{"formula": "rhombohedral magnesium zinc oxide MgZnO2", "sg": "R-3m", "case": "-4.5% biaxial strain in the (0001) plane", "xc": "DFT-r2SCAN", "calculated band gap [eV]": 3.62, "experiment": "Mg0.5Zn0.5O (alloy): band gap 4.5 eV (film)"}
{"formula": "cubic lutetium nickel phosphide LuNiP", "sg": "F-43m", "xc": "PBE0", "calculated band gap [eV]": 1.59}
{"formula": "tetragonal TiBaO3", "sg": "P4mm", "case": "+1.5% biaxial strain in the (001) plane", "xc": "DFT (LDA)", "calculated band gap [eV]": 1.69, "experiment": "unstrained TiBaO3 (P4mm): band gap 3.1 eV (bulk)"}
{"formula": "orthorhombic Cd4Se2STe", "sg": "Pmm2", "case": "+1.5% uniaxial strain along [100]", "xc": "DFT-PBEsol", "calculated band gap [eV]": 0.36}
{"formula": "Sn3C2Ge", "sg": "P63mc", "xc": "r2SCAN+D3(BJ)", "calculated band gap [eV]": 0.00}
{"formula": "triclinic Ga4Al2P3As3", "sg": "P1", "case": "-1% uniaxial strain along [010]", "xc": "PBEsol+D3(BJ)", "calculated band gap [eV]": 1.21}
{"formula": "zinc-blende ZnSe", "sg": "F-43m", "case": "+2% biaxial strain in the (111) plane", "xc": "PW91", "calculated band gap [eV]": 0.90, "experiment": "unstrained ZnSe (F-43m): band gap 2.7 eV (bulk)"}
{"formula": "hexagonal sodium tin phosphide NaSnP", "sg": "P63mc", "case": "+1% biaxial strain in the (10-10) plane", "xc": "GW (G₀W₀@PBE)", "calculated band gap [eV]": 0.94, "experiment": "unstrained NaSnP (P63mc): optical gap 0.95 eV (from a Tauc plot for an indirect gap, at an unstated temperature, by diffuse reflectance)"}